Calculated properties

Formula, Symmetry, Method, Volume [Å³ per atom], measured
β-molybdenum diboride, -, r²SCAN, 9, MoB2 (P6/mmm): volume = 8.36 Å³/atom (diffraction)
LuSeF, P4/nmm, r²SCAN, 17, -
K₃LuSi₂O₇, P6₃/mmc, r²SCAN, 15, volume = 15.09 Å³/atom (diffraction)
ZrTe₃ (zirconium tritelluride), P2₁/m, r2SCAN+rVV10, 30, "volume = 28.95 Å³/atom (293 K, diffraction)"